Simulation summary

According to hybrid DFT (HSE06), the (010) surface plane of InGa3N3As in Cm, no. 8 (5.2 Å film) has an ionisation energy of 5.7 eV.
At the AM05 level, Ag3AsO4 in P-43n shows a D(E) averaged from about 0.4 eV below to about 0.4 eV above E_F of 0.312 states/eV per atom.
According to SOGGA, Ga-site Si (site 2 of 2) in Ga3Al5P8 in Amm2, no. 38 (1 in 6) (remark: doubtful: it includes the strain energy of another functional's geometry) has an energy of substitution of 1.0 eV.
According to DFT (r2SCAN), germanium diarsenide in C2/m, no. 12 has a calculated band gap of 0.0 eV. In experiments on GeAs2 (Pbam), the band gap is 1.06 eV.
According to DFT-PBEsol, the (001) surface plane of scheelite-type scandium vanadate (7.9 Å film) has an electron affinity (EA) of 5.4 eV.
At the DFT (LDA) level, a neutral Sb vacancy defect (next to 3 Al and 1 Ga) in Ga2AlSb3 in P63mc, no. 186 (36-atom cell, from the pure elements) (remark: doubtful: it includes the strain energy of another functional's geometry) shows an E_form of 3.5 eV.
At the DFT-PBEsol level, Ni substituting for Ag (site 2 of 2) in Ag3PSe4 in Pmn21 (1 in 12) shows a total spin moment per cell of 1 Bohr magnetons and a largest on-site spin moment of 0.535 Bohr magnetons.
At the PET-OMat-S (machine-learned potential) level, Lu3ScHfN4 in Cm, no. 8 shows a bulk modulus K of 151 GPa.
According to DFT (r2SCAN), a neutral P vacancy defect (site 2 of 3) in In5P3AsSb in Cm, no. 8 (30-atom cell) has an average nearest-neighbor outward relaxation at the defect site of -0.171 Å and a maximum change in position of a host atom of 0.869 Å.
According to MACE-MPA-0 (machine-learned potential), Ag3Zn6GaB2O12 in I222 has a volume of 12 Å^3/atom.
According to DFT-PBEsol, the (010) surface plane of In4GaP4As in Imm2, no. 44 (8.2 Å film) has a calculated band gap of 1.1 eV.
At the hybrid DFT (HSE06) level, Co-site Rh in Co4SnSb12 in Im-3, no. 204 (1 in 8) shows a D(E) averaged from about 0.4 eV below to about 0.4 eV above E_F of 0.242 states/eV per atom.